DFT results

When ZnLiN [P-43m, No. 215] is calculated with DFT (LDA) (remark: doubtful), the static dielectric constant κ is 16.
We ran DFT-PBEsol on matlockite-type SrFBr [P4/nmm, No. 129] (shear strain of +3.6% between the [001] and [110] directions) and found that its static dielectric constant κ is 9.
When MgSiO3 [R32] is calculated with DFT-PBEsol, the static dielectric constant κ is 10. Experiment gives MgSiO3 (enstatite, Pbca) a static permittivity of 8.23.
We ran DFT-PBEsol on zinc-blende CdTe [F-43m] (at 2 GPa) (remark: doubtful) and found that its static dielectric constant κ is 11. In the lab, CdTe (zincblende, F-43m) at ambient pressure shows a static permittivity of 10.2 (300 K).
When TiZrPb₂O₆ [P4mm, No. 99] is calculated with DFT-PBE, the static dielectric constant κ is 79. In experiments on PbZr0.5Ti0.5O3 (tetragonal perovskite, mainly c-axis oriented, slight rhombohedral content, P4mm), the static permittivity is 250 (film, along c, 300 K, LCR meter).
When ZrCl₄ [P2/c, No. 13] (uniaxial ε_[010] = -4.5%, ε⊥ = 0) is calculated with PBE+D3(BJ), the static dielectric constant κ is 7.
We ran DFT-PBEsol on ordered Hf₀.₅Zr₀.₅O₂ [Cmmm, No. 65] (+0.8% axial strain in the [001] direction) and found that its static dielectric constant κ is 31. Experimentally, Hf0.5Zr0.5O2 (orthorhombic Pca2_1 (ferroelectric), Pca21) has a static permittivity of 32 (film, 10 nm, 300 K, capacitance-electric field measurement).
When CdCl₂ [Pnnm, No. 58] (lattice parameters set to CaCl₂ values) is calculated with DFT-PBEsol, the static dielectric constant κ is 17.
When zincblende AlP [F-43m, No. 216] (biaxially strained by +1% in the (110) plane) is calculated with DFT-PBEsol, the static dielectric constant κ is 11. Experiment gives unstrained AlP (F-43m) a static permittivity of 9.8 (300 K).
When YInN2 [P4/nmm] (+0.75% biaxial strain in the (001) plane) is calculated with DFT-PBE (remark: doubtful), the static dielectric constant κ is 99.
When nitratine (NaNO₃) [R-3c, No. 167] (biaxially strained by +0.75% in the (0001) plane) is calculated with DFT-PBEsol, the static dielectric constant κ is 5. In the lab, unstrained NaNO3 (R-3c) shows a static permittivity of 6.85 (powder, 292 K, radio-frequency dielectric measurement).
We ran DFT-PBEsol on NaSbO₂ [P4mm, No. 99] (biaxially strained by -1% in the (110) plane) (remark: doubtful) and found that its static dielectric constant κ is 18.
We ran DFT-PBEsol on Sc2GaAlO6 [R3] and found that its static dielectric constant κ is 16.
When MgCdSSe [Pmm2] (-3% biaxial strain in the (001) plane, other dimensions held) is calculated with DFT-PBEsol, the static dielectric constant κ is 8.
We ran DFT-PBE on ordered Mg₀.₅Cd₀.₅S [P3m1, No. 156] (-1% axial strain in the [1-100] direction) and found that its static dielectric constant κ is 8.
We ran DFT-PBEsol on ScGaGeSiO7 [P1] (-3% biaxial strain in the (001) plane) and found that its static dielectric constant κ is 12.